compound  symmetry  case  method  remark  cell volume per atom [Å3/atom]  experiment
rock-salt NbC  Fm-3m  +1.6% biaxial strain in the (001) plane  DFT-LDA  -  11.0  unstrained NbC (Fm-3m): volume = 11.16 Å³/atom (diffraction)
Mo4IrPt2Ag  Pmm2  -  r2SCAN+rVV10  -  15.2  -
monoclinic GeSn2N4  P21/m  P = 5 GPa  DFT (PBEsol)  -  14.6  -
trigonal ordered Sn0.25Si0.25Ge0.5  P3m1  ε_[1-100] = +1.5%, uniaxial  DFT (PBE)  -  26.1  -
trigonal Sn2GeSeTe2  P-3m1  biaxially strained by -0.5% in the (10-10) plane  PET-MAD-S 1.6 (machine-learned potential)  -  28.7  -
tetragonal IrCoSi2  P4/mmm  -  PET-OMat-S (machine-learned potential)  doubtful: it relaxed to a cell whose proportions differ from the given one's by over 8%  12.1  -
monoclinic YGa5N6  C2/m  -  DFT (PBE)  -  10.8  -
orthorhombic ordered TaAs0.5P0.5  Imm2  biaxially strained by -0.5% in the (001) plane  DFT (PBE)  -  16.7  -
DyNi2Ge  Pnma  -  DFT (PBE)  -  15.9  -
In2AlAs2Sb  P3m1  at 4 GPa  DFT (PBEsol)  -  26.6  -
monoclinic ordered IrNiGe0.75Si1.25  Pm  -  DFT (PBEsol)  -  13.6  -
tetragonal Si2CGe  P-4m2  ε_[100] = -3%, uniaxial  PET-MAD-S 1.6 (machine-learned potential)  -  14.7  -